Calculated properties

| crystal | space group | case | theory | result | experiment |
|---|---|---|---|---|---|
| trigonal Hf5K4O12 | P-3m1 | temperature: 300, mass of: K, mass: 133.0 | Boltzmann equation in r2SCAN, with K's mass set to 133 | off-diagonal share of the phonon thermal conductivity at 300 K from r2SCAN Boltzmann transport with one atomic species assigned a different mass 15.80 %; four-phonon contribution to the total scattering rate of heat-carrying phonons at 300 K with one element's mass modified (BTE, r2SCAN) 8.7 %; κ-weighted median phonon MFP at 300 K with mass substitution on one element (Boltzmann transport, r2SCAN meta-GGA) 19.2 nm; lattice thermal conductivity along the a axis at 300 K from the Boltzmann transport equation in r2SCAN with the atomic mass of one element changed 3.69 W/(m K); phonon thermal conductivity along the b axis at T = 300 K from r²SCAN Boltzmann transport calculations with the mass of one atomic species modified 3.69 W/(m K); phonon thermal conductivity in the c direction at 300 K from the BTE with r2SCAN force constants and one element assigned a different mass 2.20 W/(m K) | - |
| MgHgCd2Se4 | I-42m | - | r2SCAN+rVV10 | shear modulus G 15 GPa; elastic modulus (E) 40 GPa | - |
| LiTaSe3 | C2 | - | r2SCAN+rVV10 | B_0 31 GPa | - |
| tetragonal Ag2BeGeSe4 (101) surface | I-4 | - | r2SCAN | E_surf 0.36 J/m^2 | - |
| orthorhombic GaO6Sm3 | Cmc2_1 | - | r2SCAN | mean atomic volume 14.2 Å3/atom | volume 14.28 Å³/atom (diffraction) |
| orthorhombic Cu5Ni3 | Cmmm | - | r2SCAN | heat of formation 0.05 eV per atom | - |
| orthorhombic Ca2Ni3Si5 | Ibam | - | r2SCAN | electron-phonon resistivity at 300 K 31.9 uOhm cm | - |
| orthorhombic H3LuRu | Cmcm | - | r2SCAN | crystallographic density D_x 9.74 g/cm^3; formation energy with respect to competing phases 2 meV atom⁻¹; crystal binding energy relative to isolated atoms 4.06 eV per atom | - |